Computed values

| formula | symmetry | system | experiment | theory | remark | result |
|---|---|---|---|---|---|---|
| Nb3InN | Cmcm | - | - | DFT-HSE06 | - | V/N 15.8 A^3/atom |
| La2Au6Al | P-3m1 | - | - | DFT-r2SCAN | - | cell length a 6.361 angstrom; cell parameter along the c axis 5.568 angstrom; calculated density 12.65 g/cc; avg. NN distance r_NN 2.734 angstrom; shortest Au nearest-neighbour distance 2.610 angstrom; d_max from Au to its first coordination shell 3.409 angstrom |
| C14H8Fe2N6O4S4 | P-1 | - | volume = 12.81 Å³/atom (273 K, diffraction) | rVV10 | - | V/N 12.5 A^3/atom |
| purple plague (AuAl2) | - | +2% uniaxial strain along [110] | - | DFT-r2SCAN | - | electronic DOS in a window of about ±0.2 eV centered on the Fermi energy 0.293 states/eV per atom; average electron speed at the Fermi level 11.09 10⁵ m/s; strain energy per atom 2.403 meV atom⁻¹; σ (uniaxial, tension positive) 2.380 GPa |
| Cd3SnSeTe3 | R3m | - | - | DFT-PBEsol | - | electronic DOS in a window of about ±0.2 eV centered on the Fermi energy 0.196 states/eV per atom |
| C4H4TlI3N2 | P-1 | -1.5% uniaxial strain along [010] | - | r²SCAN+D3(BJ) | - | d_max from N to its first coordination shell 1.332 angstrom |
| SnGe12Si3 | Pm | - | - | PET-OMat-S (machine-learned potential) | - | V/N 23.9 A^3/atom |
| W4ReMo3Sn4 | Amm2 | -1.5% biaxial strain in the (100) plane | - | DFT-r2SCAN | - | d_max from Re to its first coordination shell 3.173 angstrom; ε_⊥ (normal to the (100) plane) 0.947 % |
| MoGa12 | Im-3 | - | - | DFT (LDA) | - | electronic DOS in a window of about ±0.4 eV centered on the Fermi energy 0.326 states/eV per atom |
| Y6As2P3Te | C2/m | - | - | DFT-r2SCAN | - | formation enthalpy -1.85 eV/atom |
| wolframite-type NiMoO4 | P2/c | - | NiMoO4 (C2/m): ordered moment = 1.45 μB (for Ni, 1.5 K, neutron powder diffraction) | MS2 | - | maximum atom-resolved spin moment 1.644 Bohr magnetons |
| B4NPAs2 | P-4m2 | - | - | SCAN | - | onset energy of strong light absorption (abs. coeff. 10/μm) 3.894 eV; R(589 nm) 25.86 %; index of refraction n for 589 nm light 3.065; Im(ñ) at 589 nm 0.114; index of refraction n for 193 nm light 4.140; Im(ñ) at 193 nm 2.531 |
| Sr2Co4CuSb3 | P-4m2 | on the lattice of Sr2Rh4CuSb3 | - | DFT-r2SCAN | - | avg. NN distance r_NN 2.751 angstrom; mean first-shell distance at the Co site 2.600 angstrom |
| C12H20CoN2O12 | C2/m | at 0.5 GPa | - | rVV10 | - | d_max from C to its first coordination shell 1.506 angstrom; volumetric change -2.287 % |
| HfTa2Ir3Zn6 | Cmm2 | - | - | DFT-HSE06 | doubtful: it includes the strain energy of another functional's geometry | formation enthalpy -0.35 eV/atom |
| Ba3CaLa2N4 | Pm | at 1.5 GPa | - | DFT-r2SCAN | - | electronic DOS in a window of about ±0.2 eV centered on the Fermi energy 0.316 states/eV per atom |